Computed values

## tetragonal Be4PbSSe4 [I-4m2, tetragonal]
HSE06 results
remark: without LO-TO splitting
maximum zone-center phonon frequency (no LO-TO splitting): 588 cm⁻¹

## B2 MnPd [Pm-3m], +3.6% shear strain between [110] and [001]
MACE-MPA-0 (machine-learned potential) results
remark: not the ground state; without LO-TO splitting
maximum zone-center phonon frequency (no LO-TO splitting): 202 cm⁻¹

## orthorhombic AlBGa3Sb5 [Imm2, orthorhombic]
PBEsol results
remark: without LO-TO splitting
maximum zone-center phonon frequency (no LO-TO splitting): 472 cm⁻¹

## rhombohedral PtTe [R-3m, rhombohedral], +0.8% biaxial strain in the (0001) plane
HSE06+D3(BJ) results
remark: without LO-TO splitting
maximum zone-center phonon frequency (no LO-TO splitting): 195 cm⁻¹
expt.: PtTe (R-3m): highest zone-centre phonon 185.1 cm⁻¹ (film, Raman)

## tetragonal AgAu3Ni2 [P4/mmm, tetragonal]
PBEsol results
remark: without LO-TO splitting
maximum zone-center phonon frequency (no LO-TO splitting): 223 cm⁻¹

## Ga3N2P [I-4m2]
PBEsol results
remark: without LO-TO splitting
maximum zone-center phonon frequency (no LO-TO splitting): 581 cm⁻¹

## MgZr2Rh [P4mm], at 3 GPa
MACE-MPA-0 (machine-learned potential) results
remark: without LO-TO splitting
maximum zone-center phonon frequency (no LO-TO splitting): 252 cm⁻¹

## monoclinic As2BiCd2SbSn2 [C2, monoclinic], -1.2% uniaxial strain along [100]
PBEsol results
remark: without LO-TO splitting
maximum zone-center phonon frequency (no LO-TO splitting): 201 cm⁻¹

## Sn2SiS2Se4 [P3m1]
PET-OMat-S+D3(BJ) (machine-learned potential) results
remark: without LO-TO splitting
maximum zone-center phonon frequency (no LO-TO splitting): 445 cm⁻¹

## tetragonal AuBS2 [I-42d, tetragonal]
vdW-DF2 results
remark: without LO-TO splitting
maximum zone-center phonon frequency (no LO-TO splitting): 545 cm⁻¹

## triclinic Ag4S5Se3Si2Zn2 [P1, triclinic], +1.5% uniaxial strain along [100]
r2SCAN results
remark: without LO-TO splitting
maximum zone-center phonon frequency (no LO-TO splitting): 504 cm⁻¹

## Sn7Si [R3m], +1.5% biaxial strain in the (11-20) plane
PET-OMAD-S (machine-learned potential) results
remark: without LO-TO splitting
maximum zone-center phonon frequency (no LO-TO splitting): 300 cm⁻¹

## tetragonal GaInSe4Zn [I-4, tetragonal]
BEEF-vdW results
remark: without LO-TO splitting
maximum zone-center phonon frequency (no LO-TO splitting): 242 cm⁻¹

## cubic Al3BN4 [P-43m, cubic], at 3 GPa
PBEsol results
remark: without LO-TO splitting
maximum zone-center phonon frequency (no LO-TO splitting): 767 cm⁻¹

## orthorhombic La2PtZn [Amm2, orthorhombic]
HSE06 results
remark: without LO-TO splitting
maximum zone-center phonon frequency (no LO-TO splitting): 165 cm⁻¹

## Mg2ZnO3 [P4/nmm], +3% uniaxial strain along [100]
PBEsol results
remark: without LO-TO splitting
maximum zone-center phonon frequency (no LO-TO splitting): 645 cm⁻¹

## trigonal Ge3PbSi8 [P3m1, trigonal]
PET-OMAD-S (machine-learned potential) results
remark: without LO-TO splitting
maximum zone-center phonon frequency (no LO-TO splitting): 472 cm⁻¹

## hexagonal ClCs [P6_3/mmc, hexagonal]
r2SCAN results
remark: without LO-TO splitting
maximum zone-center phonon frequency (no LO-TO splitting): 139 cm⁻¹
expt.: ClCs (Pm-3m): highest zone-centre phonon 101 cm⁻¹ (film, far-infrared transmission)

## tetragonal MgRuSc2 [P4/mmm, tetragonal], on the lattice of MgSc2Zr
MACE-MPA-0 (machine-learned potential) results
remark: without LO-TO splitting
maximum zone-center phonon frequency (no LO-TO splitting): 231 cm⁻¹

## orthorhombic Al5As4Sb [Immm, orthorhombic]
r2SCAN results
remark: without LO-TO splitting
maximum zone-center phonon frequency (no LO-TO splitting): 318 cm⁻¹

## hexagonal CdHgSSe [P6_3mc, hexagonal]
PBEsol results
remark: without LO-TO splitting
maximum zone-center phonon frequency (no LO-TO splitting): 273 cm⁻¹

## cubic Ni3Si [Pm-3m, cubic], +6.75% shear strain between [110] and [001]
BEEF-vdW results
remark: without LO-TO splitting
maximum zone-center phonon frequency (no LO-TO splitting): 339 cm⁻¹

## monoclinic Ge3TaTi2 [P2/m, monoclinic]
PBEsol results
remark: without LO-TO splitting
maximum zone-center phonon frequency (no LO-TO splitting): 269 cm⁻¹

## monoclinic Al5Pt [C2/m, monoclinic]
PBEsol results
remark: without LO-TO splitting
maximum zone-center phonon frequency (no LO-TO splitting): 383 cm⁻¹

## ZrTaAl [Imma]
HSE06 results
remark: without LO-TO splitting
maximum zone-center phonon frequency (no LO-TO splitting): 414 cm⁻¹

## rhombohedral AsIn5N2P2 [R3m, rhombohedral], +2.4% biaxial strain in the (0001) plane, other dimensions held
r2SCAN results
remark: without LO-TO splitting
maximum zone-center phonon frequency (no LO-TO splitting): 510 cm⁻¹

## tetragonal Sn2YZn [P4/nmm, tetragonal], +1% biaxial strain in the (001) plane, other dimensions held
r2SCAN results
remark: without LO-TO splitting
maximum zone-center phonon frequency (no LO-TO splitting): 174 cm⁻¹

## rhombohedral AsIn4PSb2 [R3m, rhombohedral]
PET-OMAD-S (machine-learned potential) results
remark: without LO-TO splitting
maximum zone-center phonon frequency (no LO-TO splitting): 297 cm⁻¹

## monoclinic Ga4N2PSb [Pm, monoclinic]
HSE06 results
remark: without LO-TO splitting
maximum zone-center phonon frequency (no LO-TO splitting): 588 cm⁻¹

## tetragonal Nb2Pd [I4/mcm, tetragonal]
HSE06 results
remark: without LO-TO splitting
maximum zone-center phonon frequency (no LO-TO splitting): 316 cm⁻¹

## tetragonal Hg3Te5Zn2 [I-4m2, tetragonal]
Stillinger-Weber (force field) results
remark: without LO-TO splitting
maximum zone-center phonon frequency (no LO-TO splitting): 258 cm⁻¹

## cubic FeO6Sr2Y [Fm-3m, cubic]
HSEsol results
remark: not the ground state; without LO-TO splitting
maximum zone-center phonon frequency (no LO-TO splitting): 818 cm⁻¹